First-principles data

DFT (PBE) gives Ba$_{2}$ZrSnO$_{6}$ in Pmmm (in the unit cell of Ba$_{2}$TiSnO$_{6}$) a calculated E$_{g}$^dir of 2.893 eV. Experiment gives unstrained BaZr0.5Sn0.5O3 (alloy, Pm-3m) a band gap of 4.2 eV (UV-vis diffuse reflectance at room temperature).
PBEsol+D3 gives Cd$_{3}$ZnS$_{3}$Se in R3m (+0.8% biaxial strain parallel to (10-10)) an average volume per atom of 23.3 Å³ per atom.
MACE-MPA-0 (machine-learned potential) gives TiTaNbCo$_{9}$ in P4mm (+1.6% biaxial strain parallel to (100), zero out-of-plane strain) an E(ε) − E(0) of 8.809 meV/atom and a mean biaxial stress (tension positive) of 7.106 GPa.
DFT (PBE) predicts that A15 V$_{3}$Sn in Pm-3n (+1.5% biaxial strain parallel to (001), zero out-of-plane strain) has a N(E) within ~0.2 eV of E$_{F}$ of 1.495 states/eV per atom, an E(ε) − E(0) of 6.733 meV/atom and a mean biaxial stress (tension positive) of 4.871 GPa.
vdW-DF-cx predicts that MnFeCo in I4mm (-3% [110] uniaxial strain, lateral dimensions fixed) (remark: doubtful) has a magnetization M of 0.28 μB/atom.
DFT (PBEsol) gives RuCoAl$_{2}$ in P4/mmm (-2.4% biaxial strain parallel to (001)) an average volume per atom of 12.0 Å³ per atom.
optB88-vdW predicts that TiHfGe2Si2 in C2 has an average volume per atom of 16.6 Å³ per atom.
DFT (PBEsol) predicts that beta-HGaO$_{2}$ has a static dielectric constant ε$_{0}$ of 14.2.
DFT (r2SCAN) predicts that ZrGa2-type TiAl$_{2}$ (in the unit cell of MoAl$_{2}$) has a mean NN distance of 2.683 Å and a mean bond length between the Ti site and its 10 nearest neighbours of 2.730 Å.
DFT-LDA predicts that IrPd3Si4 in Pm (remark: doubtful: it includes the strain energy of another functional's geometry) has a formation energy from the elements of -0.64 eV atom⁻¹.
PW91 predicts that Ba$_{2}$LaNbO$_{6}$ in C2/m (-2.4% biaxial strain parallel to (001)) has a harmonic average of the effective mass of holes over crystal directions of 2.396 mₑ.
DFT (r2SCAN) predicts that HfRhGe in P-62m (at 8 GPa) has an average volume per atom of 15.6 Å³ per atom.